Calculated properties

Crystal	Space group	Case	Theory	V/N [Å³/atom]	experiment
L21 HfPd₂Sn	-	-	PET-OMat-S (machine-learned potential)	18	-
magnesium sulfide (MgS)	P4₂/mnm	-	PBEsol	24	MgS (Fm-3m): volume 17.61 Å³/atom (diffraction)
Au2HgSnSeTe3	Cm	-	PBEsol	31	-
C₂TaZr	P6̄	-	PBEsol	13	-
NbRe₂Zr	P4/mmm	-	PET-OMAD-S (machine-learned potential)	17	-
Bi2GeS	I-42d	-	PBEsol	33	-
CrB-type yttrium monosilicide	-	-	LDA	21	-
TiPdZn2	F-43m	-	SCAN+rVV10	14	-
CSi₉	I4̄	-	PET-OMAD-S (machine-learned potential)	18	-
PbZn₅	R32	-	SevenNet-0 (machine-learned potential)	20	-
HP-bismuth oxide	-	+1.6% (101̄0) biaxial strain	OFR2	16	unstrained Bi2O3 (P-421c): volume 16.88 Å³/atom (diffraction)
In3SbTe2	Immm	at 1.5 GPa	r²SCAN	29	-